How well do first-principles methods describe VRe2O9 (Cmc21)?

Volume
- calculated, r2SCAN+rVV10: 14.84 Å³/atom
- calculated, r2SCAN+U+rVV10: 14.89 Å³/atom
- lab: 15.43 Å³/atom (293 K, diffraction)